First-principles data

formula, space group, case, lab value, functional, remark, result
Na2ScAgF6, R3, "neutral Ag_Na (site 1 of 2), 30-atom simulation cell", -, evGW0@r²SCAN, -, calculated largest eigenvalue gap in the neighborhood of the Fermi level 6.329 eV; calculated HOMO-LUMO energy gap ΔEHL 6.329 eV
In2ZrCl6, C2/m, -, -, PBEsol, without LO-TO splitting, ω_max(Γ) 324 1/cm
LaAsP(1 1 0) surface, P21/c, thickness t = 10.1 Å, -, PBEsol, -, specific surface energy 1.11 J/m^2
Ag2CuAl2, Imm2, "(010) surface, 5.6 Å film", -, SCAN+rVV10, -, E_vac − EF 4.34 eV
Sr5CaSe6, P-62m, -, -, MACE-MPA-0 (machine-learned potential), -, bulk elastic modulus 40 GPa
SrMoNiP2, I-4m2, -, -, r²SCAN, -, lowest zone-center optical phonon frequency (negative if imaginary) 87.86 1/cm
Cu2ZnGeS2Se2, Pmn21, -, "Cu2ZnGeS2Se2 (alloy, I-4): band gap = 1.69 eV (film, external quantum efficiency edge)", HSE06, -, calculated band-gap energy 1.50 eV
VPt3(1 0 0) surface, P21/m, thickness t = 9.4 Å, -, PBEsol, -, density of electronic states g(E) within roughly 0.2 eV on either side of the Fermi level 0.981 states/eV per atom
Pd3Au4AgSn8, P-3m1, "neutral Ag-on-Au antisite (next to 1 Ag, 1 Pd and 6 Sn), 48-atom cell", -, r²SCAN, -, density of electronic states g(E) within roughly 0.4 eV on either side of the Fermi level 0.349 states/eV per atom
Ba2Ca3Ag2(0 0 1) surface, C2/m, thickness t = 8.8 Å, -, HSE06, -, density of electronic states g(E) within roughly 0.2 eV on either side of the Fermi level 0.667 states/eV per atom
TiCoSi, P21/m, -, -, HSE06, doubtful: it includes the strain energy of another functional's geometry, formation energy per atom -0.64 eV/atom
La2Ir4AsP3, P-4m2, "Ga_As, 1/4 substitution", -, r²SCAN, -, "a-axis lattice constant 4.208 Å; length of lattice vector c 9.803 Å; doped-site bond distance d_avg, averaged over the 4 nearest neighbours 2.447 Å; ΔV_atom/V_atom -0.173 %"
Sc2FePt, P4/mmm, -, -, PBEsol, -, lowest zone-center optical phonon frequency (negative if imaginary) 143.4 1/cm
YAu3, Pmmn, "(001) surface, 10.2 Å film", -, PBEsol, -, E_vac − EF 3.95 eV
SrLaSi3, Cmcm, -, -, MVS, -, density of electronic states g(E) within roughly 0.2 eV on either side of the Fermi level 0.483 states/eV per atom
Ge3SiC4, Cm, "Sn_C (site 3 of 3), 1/16 substitution", -, PBEsol, -, energy of substitution 2.19 eV